Computed values

Within HSE06@PBE, trigonal Ge₃Br₂I₄ (P3̄m1) is found to have a theoretical smallest direct gap of 1.928 eV.

Within PBE+D3(BJ), hexagonal Li₂TaNbAs₂Cl₂ (P6̄m2) is found to have a density of states within about 0.4 eV of the Fermi level of 0.642 states/eV per atom.

tetragonal intermetallic PdNi₆Al (P4/mmm) (-0.8% (001) biaxial strain) was studied in GGA-PBEsol, where its lattice constant a equals 3.533 Å, its lattice constant c equals 7.143 Å, its density equals 9.041 g/cm³, its mean distance to the nearest neighbour equals 2.484 Å, its shortest distance from Pd to its first shell of neighbours equals 2.499 Å and its longest distance from Pd to its first shell of neighbours equals 2.545 Å.

Experimentally, Sr2PbO4 (Pbam) has a volume of 15.47 Å³/atom (diffraction). orthorhombic strontium orthoplumbate (Pbam) was studied in PET-OMat-S (machine-learned potential), where its volume equals 16 Å³ per atom.

Li2SnF6 (P-31m) (+1% uniaxial strain along [11-20]) was studied in r2SCAN meta-GGA, where its energy relative to the unstrained cell equals 0.288 meV/atom and its uniaxial stress, positive in tension equals 0.881 GPa.

Sr4As2O (I4/mmm) was studied in SevenNet-0 (machine-learned potential), where its elastic constant C44 equals 14.11 GPa, its Poisson's ratio (Hill average) equals 0.302, its longitudinal speed of sound in a polycrystal equals 3.908 km/s, its transverse speed of sound in a polycrystal equals 2.081 km/s and its elastic Debye temperature equals 227.9 K.

Within GGA-PBEsol, trigonal Mo₂WO₉ (molybdenum tungsten oxide) (P3̄m1) (at 7.5 GPa) is found to have a volume of 13 Å³ per atom.

Within Tersoff (force field), 4H-germanium (P6₃/mmc) (+1.5% (101̄0) biaxial strain) is found to have a lowest optical phonon at the zone centre (negative if imaginary) of 74.88 cm⁻¹.

orthorhombic KFeCl₃ (potassium iron chloride) (Pnma) (-0.75% (010) biaxial strain) was studied in GGA-PBEsol, where its longest distance from K to its first shell of neighbours equals 3.295 Å and its strain normal to the (010) plane equals 0.575 %.

trigonal Al₃PAsSb (P3m1) was studied in DFT-LDA, where its volume equals 23 Å³ per atom.

cubic In₄SbAs₃ (P4̄3m) was studied in GGA-PBE, where its bulk modulus equals 46 GPa.

Within GGA-PBEsol, tetragonal SrAl₂ZrO₆ (strontium aluminum zirconium oxide) (P4/mmm) is found to have a bulk modulus of 205 GPa.

trigonal Sn₃GeSe₈ (P3̄m1) was studied in GGA-PBE (remark: doubtful: it includes the strain energy of another functional's geometry), where its formation energy equals -0.3 eV per atom.

orthorhombic HfW₂TiO₈ (hafnium tungsten titanium oxide) (Cmm2) was studied in revPBE, where its volume equals 12 Å³ per atom.

PbSb2O6-type strontium metaantimonate (P3̄1m) (under uniaxial strain of -3% in the [0001] direction, other dimensions fixed) was studied in GGA-PBEsol, where its electron effective mass equals 0.40 electron masses.

Within GGA-PBEsol, a 2D form of MoSSe (under an in-plane biaxial strain of +6%) (remark: doubtful) is found to have an ionization energy of 5.3 eV.

Within GGA-PBE, Y2AlInN4 (Cm) is found to have a volume of 13 Å³ per atom.

Within GGA-PBE, monoclinic HfZrN₂ (hafnium zirconium nitride) (C2/m) (under biaxial strain of +2.4% in the (010) plane, other dimensions fixed) is found to have a density of states within about 0.2 eV of the Fermi level of 0.319 states/eV per atom.

Within GGA-PBE, InSc3N4 (P4/mmm) (on the lattice of YSc3N4) is found to have a bulk modulus of 157 GPa.

Within GGA-PBE, orthorhombic W₅GeSi₉ (Fmm2) (-0.8% [010] uniaxial strain) (remark: doubtful: the average over energy may be far from the value at the Fermi level itself, and can even change the other way) is found to have a density of states within about 0.4 eV of the Fermi level of 0.150 states/eV per atom.

trigonal Cd₂Zn₂S₃Se (P3m1) (+1.5% [0001] uniaxial strain) was studied in HSE06@PBE, where its theoretical band gap equals 2.1 eV.

monoclinic NbMo₃As₄ (niobium molybdenum arsenide) (Pm) (+1% (001) biaxial strain) was studied in PW91, where its density of states within about 0.2 eV of the Fermi level equals 0.555 states/eV per atom.

monoclinic CdCuV₂O₇ (cadmium copper vanadium oxide) (C2) was studied in AM05, where its magnetic moment equals 0.1 μB per atom.

orthorhombic InBN₂ (Pmn2₁) was studied in PW91, where its theoretical smallest direct gap equals 1.137 eV.